Simulation summary

When Hg₂Nb₃S₆Te (No. 189) is calculated with r2SCAN, the magnetic moment is 0.0 μB per atom.

When Al₂OsSi₂W (No. 123) is calculated with r2SCAN, the magnetic moment is 0.0 μB per atom.

We ran r2SCAN on Hf3TaFe7Be (P3m1) and found that its magnetic moment is 0.0 μB per atom.

When CsInSn2Te6 (P1) is calculated with r2SCAN+rVV10, the magnetic moment is 0.0 μB per atom.

When Ag₂Ni₁₅Y₂ (No. 166) is calculated with r2SCAN, the magnetic moment is 0.4 μB per atom.

We ran r2SCAN on AgKTe (No. 129) and found that its magnetic moment is 0.0 μB per atom.

When Ba2ZnReO6 (Fm-3m) is calculated with r2SCAN, the magnetic moment is 0.1 μB per atom. As measured, it has a saturation moment per atom of 0.024 μB (powder, 2 K, SQUID magnetometry).

When B₁₂Pa (No. 225) is calculated with PBEsol, the magnetic moment is 0.0 μB per atom.

We ran r2SCAN+rVV10 on AsIrTe (No. 198) and found that its magnetic moment is 0.0 μB per atom.

We ran r2SCAN+U on FeO₄V (No. 139) and found that its magnetic moment is 0.0 μB per atom.

When CuRh₂Sc (No. 225) is calculated with r2SCAN, the magnetic moment is 0.0 μB per atom.

We ran r2SCAN+U on GeMnO₅Sr (No. 15) and found that its magnetic moment is 0.0 μB per atom.

When La₅Si₃ (No. 140) is calculated with PBE, the magnetic moment is 0.0 μB per atom.

When Li2GeVO5 (P4/nmm) is calculated with r2SCAN, the magnetic moment is 0.1 μB per atom.

When Sc2RhPt (Fm-3m) is calculated with PBE, the magnetic moment is 0.0 μB per atom.

We ran r2SCAN+U on FeO₈S₂Sr (No. 12) and found that its magnetic moment is 0.0 μB per atom.

When FeLiO₄Si (No. 74) is calculated with r2SCAN, the magnetic moment is 0.0 μB per atom.

When Lu₃N₆Ta₂ (No. 139) is calculated with r2SCAN, the magnetic moment is 0.0 μB per atom.

When IrZr (No. 63) is calculated with PBE, the magnetic moment is 0.0 μB per atom.

When H₇K₂V (No. 156) is calculated with PBEsol, the magnetic moment is 0.0 μB per atom.

When ZrFe2SiB (Cmcm) is calculated with r2SCAN, the magnetic moment is 0.0 μB per atom.

When BaBiF₆Na (No. 143) is calculated with HSE06, the magnetic moment is 0.0 μB per atom.

We ran PBE on GdN₂NbS (No. 63) and found that its magnetic moment is 0.0 μB per atom.

When Li₂S₃Ti (No. 12) is calculated with HSE06, the magnetic moment is 0.0 μB per atom.

When BaPtC2 (P4/nmm) is calculated with r2SCAN+rVV10, the magnetic moment is 0.0 μB per atom.

We ran r2SCAN+D4 on (C₂H₃N)₂(I₂) (No. 12) and found that its magnetic moment is 0.0 μB per atom.

When Li2NiMn3O8 (R-3m) is calculated with r2SCAN+rVV10, the magnetic moment is 0.5 μB per atom. As measured, LiNi0.5Mn1.5O4 (cation-ordered cubic spinel, P4332) has a saturation moment per atom of 0.4571 μB (powder, 2 K, VSM magnetization isotherm).

When AuBaPt₄ (No. 65) is calculated with r2SCAN, the magnetic moment is 0.0 μB per atom.

When BaCrO₄Si (No. 31) is calculated with r2SCAN+U (remark: the magnetic order is undecided), the magnetic moment is 0.6 μB per atom.

When Ag₂LaLuS₄ (No. 4) is calculated with r2SCAN, the magnetic moment is 0.0 μB per atom.

When Ca₂GaLi (No. 51) is calculated with r2SCAN, the magnetic moment is 0.0 μB per atom.

We ran PBE on antiperovskite Co₄N and found that its magnetic moment is 1.3 μB per atom.